DFT results

NbMo3Al4 (space group Pm) by HSE06 -> mean atomic volume 15 A^3/atom
stannic oxide (space group P42/nmc) by MS-PBEl -> mean atomic volume 12 A^3/atom; vs measured: SnO2 (P42/mnm): volume 11.92 Å³/atom (diffraction)
InGa3Te3S (space group P3m1), under biaxial strain of +2% in the (0001) plane by r2SCAN+D3(BJ) -> mean atomic volume 30 A^3/atom
SrCaRh2Ge2 (space group P4mm) by PBEsol -> mean atomic volume 21 A^3/atom